Rb2PbSn2Se4 in C2/m by PET-OMat-S (machine-learned potential) -> K_0 18 GPa
B6PN3Sb2 in P3m1 by PBEsol -> volume 10.4 Å3/atom
NbPt4Se8Te2 in P3m1 by LDA -> density of electronic states g(E) within roughly 0.4 eV on either side of the Fermi level 0.402 states/eV per atom
β-AuTi3 by vdW-DF2 -> volume 17.6 Å3/atom [observed: volume = 16.54 Å³/atom (diffraction)]
Sr2Cu2BiSb in P-4m2, on the lattice of Ca2Cu2BiSb by HISS+SOC -> calculated bandgap energy 0.00 eV
Sr3BaSeTe3 in No. 38, -2% equibiaxial strain in (010) by HSE06 -> maximum distance from Ba to its first-shell neighbors 3.431 Å, out-of-plane strain normal to (010) 0.613 %
BiTe in No. 194 by r2SCAN+D3(BJ) (remark: doubtful: it includes the strain energy of another functional's geometry) -> formation energy -0.01 eV per atom [observed: BiTe (P-3m1): formation enthalpy = -34 kJ/mol, or -0.1762 eV/atom (298 K, EMF of concentration cells)]
Cu3TaS3Te in R3m, -1% uniaxial strain along [1-100] by SCAN+rVV10 -> hole effective mass m_h* harmonically averaged over directions 0.632 m_e
LuCd2SbO6 in No. 12 by r2SCAN -> median ħω of optical transitions 8.862 eV
CrS in No. 194, constrained to the CrSe lattice by LDA (remark: doubtful) -> average Fermi velocity 3.135 10⁵ m/s
SmB5C in P4mm by PBEsol -> unit-cell edge length a 4.128 Å, unit cell dimension c 3.896 Å, volumetric mass density 5.413 g/cm^3, average nearest-neighbor distance 1.792 Å, shortest C–neighbor distance in the first coordination shell 1.539 Å, maximum distance from C to its first-shell neighbors 1.671 Å
C6H7N3O3 in P21/c, +1.6% biaxial strain in the (001) plane by LDA -> calculated bandgap energy 3.04 eV